| Crystal | Symmetry | System | Theory | Remark | Result | experimental value |
|---|---|---|---|---|---|---|
| C20H18 | C2, no. 5 | +3.6% biaxial strain in the (001) plane | B1WC | - | calculated smallest direct gap 4.252 eV | - |
| C2H4N2S2 | P2_1/c, no. 14 | - | HSE06+D3(BJ) | - | calculated smallest direct gap 3.120 eV | - |
| Fe3AlInSi3 | P-1 | +2% biaxial strain in the (001) plane | DFT-HSE06 | - | calculated smallest direct gap 1.097 eV; mean in-plane stress, positive in tension 6.811 GPa | - |
| CHN | I4mm, no. 107 | at 2 GPa | DFT-r2SCAN | - | calculated smallest direct gap 6.928 eV | - |
| Cd4Mg3S2Se5 | R3m, no. 160 | - | DFT-r2SCAN | - | calculated smallest direct gap 0.878 eV | - |
| beta-germanium telluride | - | - | r2SCAN+SOC | doubtful: the gap is so narrow that the bands may be crossed or inverted | calculated smallest direct gap 0.069 eV | - |
| AsSeSn | Pnna, no. 52 | - | DFT-HSE06 | - | calculated smallest direct gap 2.088 eV | - |
| Ag7F31Zr6 | R-3, no. 148 | -0.5% uniaxial strain along [11-20] | GW (G0W0 from r2SCAN) | - | calculated smallest direct gap 5.839 eV | - |
| carbon disulfide | Cmce, no. 64 | at 2 GPa | QSGW | - | calculated smallest direct gap 5.177 eV | - |
| CdO4Zn3 | P-4m2, no. 115 | -1.5% biaxial strain in the (001) plane | PBE0 | - | calculated smallest direct gap 2.466 eV; median energy of the optical transitions 9.560 eV | CdO4Zn3 (alloy, P63mc): band gap = 2.46 eV (film, near-band-edge luminescence) |
| chalcopyrite-type zinc tin antimonide | - | -2% biaxial strain in the (110) plane | DFT-HSE06 | - | calculated smallest direct gap 0.518 eV; energy relative to the unstrained cell 8.009 meV/atom; mean in-plane stress, positive in tension -2.060 GPa | unstrained ZnSnSb2 (chalcopyrite, I-42d): band gap = 0.4 eV |
| MgSe2Zr | P6_3/mmc, no. 194 | - | GW (G0W0 from r2SCAN) | - | calculated smallest direct gap 1.281 eV | - |